Simulation summary

Cd1 Co1 O4 Pt2 (P2/m)
functional: DFT-PBEsol
volume: 11.7 A^3/atom

Ba1 Hf2 O6 Sn1 (Pmm2)
functional: MACE-MPA-0 (machine-learned potential)
volume: 14.8 A^3/atom

rock-salt NaCl
functional: MACE-MPA-0 (machine-learned potential)
volume: 23.3 A^3/atom
expt.: volume = 21.99 Å³/atom (293 K, diffraction)

S7 Sc2 Ti2 (C2/m)
functional: DFT-PBEsol
volume: 23.1 A^3/atom